First-principles data

Experiment gives SnSe2 (P-3m1) a thermal conductivity of 0.9 W/(m K) (single crystal, along c, 300 K, laser flash) and a thermal conductivity of 6.9 W/(m K) (single crystal, in the basal plane, 300 K, laser flash). Within rev-vdW-DF2, CdI2-type tin diselenide is found to have a lowest zone-centre optic mode frequency (negative when imaginary) of 119.5 cm^-1, an average lattice thermal conductivity at 300 K of 4.832 W/(m K), a lattice thermal conductivity perpendicular to the c axis at 300 K of 6.823 W/(m K), a κL along the c axis at 300 K of 0.850 W/(m K) and a κl,avg (300 K, no isotope scattering) of 4.908 W/(m K).